Calculated properties

With revPBE, we obtain for a Ti-on-Ta substitution in Ta2O5 (ditantalum pentoxide) (Cmmm) (1 in 8) a theoretical largest Eg near the Fermi energy of 2.177 eV and a theoretical energy gap between occupied and unoccupied states of 0.000 eV. As measured, undoped Ta2O5 (phase not stated) has a band gap of 4.2 eV (300 K). Calculations on a neutral Li-on-Cu antisite defect in Li5CuO2S (P4/mmm) (36-atom cell) with AM05 yield a theoretical largest Eg near the Fermi energy of 2.594 eV and a theoretical energy gap between occupied and unoccupied states of 2.594 eV. Calculations on a P-on-C substitution (site 3 of 8) in SnSi7C8 (Cm) (1 in 16) with rSCAN yield a theoretical largest Eg near the Fermi energy of 1.020 eV and a theoretical energy gap between occupied and unoccupied states of 0.000 eV. With HSE06+D3(BJ), we obtain for an As-on-O substitution in Li8S3O (Pm-3m) (1 in 4) a theoretical largest Eg near the Fermi energy of 2.820 eV, a theoretical energy gap between occupied and unoccupied states of 0.000 eV, a total spin moment per cell of 1 μB and a largest atomic spin magnetic moment of 0.334 μB. Calculations on InGa2P3 (P2_1) with HSE yield a theoretical largest Eg near the Fermi energy of 1.977 eV and a theoretical energy gap between occupied and unoccupied states of 1.977 eV. Calculations on Sb2SeTe2 (R3m) with r2SCAN+rVV10 yield a theoretical largest Eg near the Fermi energy of 0.277 eV and a theoretical energy gap between occupied and unoccupied states of 0.277 eV. In the lab, Sb2SeTe2 (alloy, R-3m) shows a band gap of 0.42 eV (98 K, FTIR). With PBE+D3(BJ), we obtain for rutile magnesium difluoride (P4_2/mnm) a theoretical largest Eg near the Fermi energy of 6.932 eV and a theoretical energy gap between occupied and unoccupied states of 6.932 eV. Experimentally, it has a band gap of 12.4 eV (reflectance). With PBE0@PBE, we obtain for GeS2 (germanium disulphide) (P4_2/nmc) a theoretical largest Eg near the Fermi energy of 2.873 eV and a theoretical energy gap between occupied and unoccupied states of 2.873 eV. In the lab, GeS2 (amorphous) shows an optical gap of 3.07 eV.